DFT results

1T-TaS2 [P-3m1], +2.4% biaxial strain in the (0001) plane by r2SCAN+D3(BJ) => a 3.443 angstrom, lattice constant c 5.861 angstrom, crystal density 6.762 g/cm³, average nearest-neighbor distance ⟨d_NN⟩ 2.479 angstrom, shortest bond length from S to its first coordination sphere 2.479 angstrom, maximum first-shell S–neighbour separation r_max 2.479 angstrom [measured: unstrained TaS2 (1s, P-3m1): density 7.16 g/cm³ (x-ray); unstrained TaS2 (P-3m1): a = 3.366, c = 5.898 Å (powder XRD refinement)]
orthorhombic Li5NBr2 [Immm], 12 GPa by r²SCAN => a 3.702 angstrom, cell length b 5.459 angstrom, lattice constant c 10.49 angstrom, crystal density 3.265 g/cm³, average nearest-neighbor distance ⟨d_NN⟩ 1.969 angstrom, shortest bond length from N to its first coordination sphere 1.814 angstrom [measured: Li5NBr2 (Immm): a = 6.024, b = 11.796, c = 3.907 Å (powder X-ray diffraction, on the paper's own axes)]